1. palladium diarsenide (PdAs2) (C2/c): r2SCAN+rVV10 volume 19.6 Å³/atom [expt.: PdAs2 (Pa-3): volume 17.81 Å³/atom (diffraction)]
2. Ti3B4 (Immm): r²SCAN formation energy -0.99 eV/atom
3. K2PdI2Br4 (C2/m): r2SCAN+rVV10 density-of-states mass of the electrons 0.434 mₑ, electron mass in the lightest direction 0.048 mₑ, electron mass in the heaviest direction 1.817 mₑ, electrons' distance to the next band at their edge 0.97 eV, density-of-states mass of the holes 2.617 mₑ, hole mass in the lightest direction 0.113 mₑ
4. CaSnN2 (P63/mmc): r²SCAN volume 13.1 Å³/atom
5. beta-SnS (Cmcm): vdW-DF-cx magnetic moment 0.00 μB/atom
6. Li5NCl2 (R-3m): r2SCAN+D4 magnetic moment 0.00 μB/atom
7. lithium tetraborate (Li2B4O7) (I41cd): DD-r2SCANH excess of the least direct gap over the band gap by DD-r2SCANH 0.07 eV
8. Zr3Pd4Bi4 (Amm2): HSE theoretical band gap 0.42 eV
9. BaP2O5F2 (C2): LDA formation energy -2.90 eV/atom
10. Cs2SnBiAs (Pbam): r²SCAN volume 45.7 Å³/atom
11. Cs2AgBiCl6 double perovskite (Fm-3m): r2SCAN+rVV10, averaged at 300 K mean hole mass 0.46 mₑ
12. Tm3ScNi8Sn4 (Pm-3m): r²SCAN (remark: metallic, and in good metals electrons carry most of the heat) Debye mean of the sound speeds 2.51 km/s, highest sound speed in any direction 4.57 km/s, lowest sound speed in any direction 2.07 km/s, acoustic impedance of a polycrystal 44.0 MRayl, least lattice thermal conductivity at 300 K by Cahill's model 0.73 W/(m K)
13. LuTiNbO6 (P3): HSE magnetic moment 0.00 μB/atom
14. BaPb2Bi2 (R-3m): r2SCAN+rVV10 density 8.50 g/cm³, energy above competing phases 0 meV/atom, cohesive energy 3.18 eV/atom, states at Fermi level 0.039 per eV per atom
15. chalcopyrite ZnSnAs2 (I-42d): mBJ theoretical excess of the least direct gap over the band gap in mBJ 0.00 eV
16. ScTi2N3 (Immm): r²SCAN volume 10.0 Å³/atom